DFT results

Compound & Space group & System & Method & Remark & Calculated smallest direct gap [eV] & observed \\
\hline
iron pyrite (FeS$_2$) & - & - & HSE06 hybrid DFT & - & 1.860 & - \\
cubic perovskite KMgF$_3$ & - & at 6 GPa & GW (G0W0 from PBE) & - & 12.32 & - \\
wurtzite ZnO & - & at 4 GPa & GGA-PBEsol & - & 0.718 & ZnO (hexagonal, P63mc) at ambient pressure: band gap = 3.35 eV \\
rock-salt SrS & Fm-3m & +2.4% biaxial strain in the (001) plane & PBE0@PBE & - & 4.753 & unstrained SrS (NaCl type, Fm-3m): smallest direct gap = 4.83 eV (single crystal, 2 K, direct gap at X point) \\
wurtzite AlN & P6$_3$mc & - & HSE06@PBE & - & 5.523 & band gap = 6.28 eV \\
TiSiC$_2$ & P-4m2 & ε$_{biax}$ = -3% in the (110) plane & HSE06 hybrid DFT & doubtful: the step to a band edge, which was taken from another method's bands, may not hold here & 0.954 & - \\
InGa$_2$As$_3$ & I-4m2 & - & HSE06 hybrid DFT & - & 0.904 & - \\
2H-SiC & P63mc & +3% biaxial strain in the (0001) plane & HSE06@PBE & - & 4.633 & unstrained SiC (cubic, F-43m): smallest direct gap = 6.0 eV (300 K) \\
cubic perovskite CsHgF3 & Pm-3m & at 2.5 GPa & r2SCAN meta-GGA & - & 3.571 & - \\
RbO$_3$F & R3m & - & GGA-PBEsol & - & 2.372 & - \\
half-Heusler ScAuSn & - & - & GW (G0W0 from PBE) & - & 1.681 & - \\
α-AlH$_3$ & - & ε$_{biax}$ = -0.75% in the (0001) plane & revPBE & - & 2.836 & unstrained AlH3 (R-3c): optical gap = 3.72 eV (powder, UV-vis diffuse reflectance absorption edge) \\